Formula & Symmetry & System & lab value & Method & Remark & Result \\
\hline
La$_2$OS$_2$ & P4/nmm & - & - & HSE06+D3(BJ) & - & calculated band gap 0.67 eV \\
3R-TaSe$_2$ & - & - & band gap = 0 eV (a metal, no gap) & HISS & - & calculated band gap 0.00 eV \\
ZrHf$_2$SeTe$_5$ & P3m1 & - & - & HSE12s & - & density of states within about 0.2 eV of the Fermi level 0.120 states/eV per atom \\
CuPN2 & I-42d & +2.4% biaxial strain in the (001) plane, other dimensions held & - & HSE & - & mean distance to the nearest neighbour 1.783 Å; shortest distance from Cu to its first shell of neighbours 2.178 Å; longest distance from Cu to its first shell of neighbours 2.178 Å \\
Ti2NbAl & P4/mmm & - & - & MACE-MPA-0 (machine-learned potential) & - & elastic constant C44 75.91 GPa; Poisson's ratio (Hill average) 0.331; longitudinal speed of sound in a polycrystal 5.960 km/s; transverse speed of sound in a polycrystal 2.997 km/s; elastic Debye temperature 387.4 K \\
SnInAu$_6$Sc$_8$ & C2/m & - & - & rMS-RPBEl & - & density of states within about 0.4 eV of the Fermi level 0.697 states/eV per atom \\
PbCdSn2Se4 & Fmmm & - & - & GGA-PBEsol & - & density of states within about 0.4 eV of the Fermi level 0.107 states/eV per atom \\
Sn$_3$Ru$_{13}$ & Pm$\bar{3}$m & - & - & PBEsol+DMFT & - & largest lasting moment of a d shell in the paramagnet 1.472 μB; largest instantaneous moment of a d shell 1.988 μB \\
Al$_4$Cu$_2$Co & R$\bar{3}$m & - & - & HSE & doubtful & formation energy -0.15 eV/atom \\
ZrMgLiNaSe$_4$ & P2/m & -1.5% strain applied along the [100] axis & - & AK13 & - & hole mass (harmonic mean over directions) 0.615 m_e \\
Hf$_2$Ti$_3$W$_2$N$_7$ & R3m & - & - & GGA-PBEsol & - & formation energy -1.35 eV/atom \\
SrHfO3 & R-3c & - & - & MACE-MPA-0 (machine-learned potential) & - & volume 14.0 Å³/atom \\
Y$_3$SiN & Pm$\bar{3}$m & - & - & N12 & - & lowest optical phonon at the zone centre (negative if imaginary) 152.4 cm⁻¹ \\
ordered MgPbP$_{1.5}$As$_{0.5}$ & C2 & cell parameters taken from Mg$_2$Sn$_2$P$_3$As & - & MN15-L & - & calculated band gap 1.15 eV \\
Nb5WC3N3 & P3m1 & - & - & PET-OMAD-S (machine-learned potential) & - & elastic constant C44 148.0 GPa; Poisson's ratio (Hill average) 0.260; longitudinal speed of sound in a polycrystal 7.474 km/s; transverse speed of sound in a polycrystal 4.257 km/s; elastic Debye temperature 636.7 K \\
Ba2Bi2O5 & P21/c & at 4.5 GPa & - & r2SCANh & - & calculated band gap 2.72 eV \\